Computed values

formula	space group	case	measured	method	result
α-Sn	Fd-3m	at 2 GPa	Sn (Fd-3m) at ambient pressure: volume = 34.19 Å³/atom (diffraction)	PBEsol	volume 34 Å³ per atom
ordered In0.5Ga0.5N	R3m, no. 160	uniaxially strained by +1.2% along [0001]	-	LDA	volume 13 Å³ per atom
hexagonal MoP	-	under 8 GPa	-	r2SCAN	density of electronic states g(E) within roughly 0.2 eV on either side of the Fermi level 0.355 states/eV per atom; Fermi velocity averaged over the Fermi surface 6.619 10⁵ m/s
ordered Ga0.5Al0.5N	P4/mmm, no. 123	uniaxially strained by -3% along [001]	-	LDA	E_strained − E_unstrained 10.44 meV/atom; uniaxial stress (tension positive) -12.86 GPa